DFT results

scheelite-type BaMoO4 (#88) / DFT-HSE06 / theoretical least direct gap: 5.73 eV / density: 4.88 g/cm³ / energy above competing phases: -145 meV/atom [measured: optical gap 4.5 eV (scheelite, powder, ball-milled 5 h at 500 rpm, crystallite size 24 nm, UV-Vis absorption), density 4.975 g/cm³ (scheelite)]
tetragonal intermetallic CoIr8 (#139), dilute Cu dopant / DFT-r2SCAN / binding energy of Cu with a vacancy: 0.03 eV
orthorhombic cesium yttrium zinc selenide CsYZnSe3 (#63) / r²SCAN+rVV10 / theoretical least direct gap: 2.60 eV [measured: optical gap 2.29 eV (orthorhombic, (001) face)]
ZrV15P64 (C2) / DFT-r2SCAN / net moment: 0.01 μB per atom
PbY16Zn7S32 (P-43m), (211) surface / DFT-r2SCAN / surface energy: 0.73 J/m²
tetragonal lead titanium oxide PbTiO4 (#109), (110) slab / DFT-r2SCAN / surface energy: 0.83 J/m²
Cu2ZnGeTeS3 (Cm) / r²SCAN+rVV10 / flatness of the equilibrium shape: 1.047
monoclinic Cu4CdSi2S7 (#9) / DFT-r2SCAN / bulk modulus: 81 GPa
TiS (P4/nmm) / r²SCAN+rVV10, harmonic (remark: relaxed again to a c axis 6% shorter than its try's) / lowest optical phonon at Γ (negative if imaginary) by r2SCAN: 51 cm⁻¹ / highest phonon at Γ without the LO shift by r2SCAN: 337 cm⁻¹ / lowest phonon among the waves that double the cell (negative if imaginary) by r2SCAN: -9 cm⁻¹ / top of the phonon spectrum by r2SCAN: 379 cm⁻¹
Ru2P (Pnma) / DFT-r2SCAN / largest atomic moment: 0.70 μB / magnetisation: 0.28 T / size of the spin polarisation at Fermi level: 36 % / lead of parallel spins over the best other order: 5.9 meV per magnetic atom
orthorhombic zirconium tin oxide ZrSnO4 (#65) / DFT-r2SCAN / electronic permittivity by r2SCAN: 4.31
C4P2F12 (P21/c), (11-1) surface / r²SCAN+rVV10 / surface energy: 0.10 J/m²
orthorhombic titanium tungsten oxide Ti3W2O12 (#60), Li interstitial defect (Li_i) / r²SCAN, against HSE06's band edges / defect's donor level, below the conduction-band bottom: 0.25 eV / defect's deepest level, from the nearer band edge: 0.25 eV
monoclinic Sr5Ge2N6 (#15) / DFT-HSE06 / net moment: 0.00 μB per atom
TaNi15Si24 (P3m1), (01-11) surface, no spin / DFT-r2SCAN / surface energy: 1.62 J/m²
monoclinic Sc5SeS5 (#12) / DFT-r2SCAN / net moment: 0.00 μB per atom
triclinic hafnium tin oxide Hf3SnO8 (#1) / DFT-r2SCAN / net moment: 0.00 μB per atom
tetragonal ZnIn2GeN4 (#121) / r²SCANh / energy of formation: -0.18 eV per atom
rhombohedral CaGe(BO3)2 (#148) / derived from a search for surface states (r²SCAN) / share of the crystal's semilocal gap that the face keeps: 80 %
orthorhombic tantalum telluride TaTe5 (#63) / rev-vdW-DF2 / density: 7.37 g/cm³ / energy above competing phases: 62 meV/atom / states at Fermi level: 0.51 per eV per atom
triclinic magnesium zirconium nitride MgZr6N (#2) / DFT-r2SCAN / volume: 20.9 Å³ per atom
monoclinic (NH3OH)2C4O4N10·H2O (#4) / r²SCAN+rVV10 / volume: 9.0 Å³ per atom [measured: volume 9.49 Å³/atom (173 K, diffraction)]
tetragonal intermetallic Sm2Pd2Cd (#127) / r²SCAN+rVV10 / energy of formation: -0.80 eV per atom
tetragonal Ag2CuAsSe4 (#121), (102) slab / r²SCAN+rVV10 / surface energy: 0.35 J/m²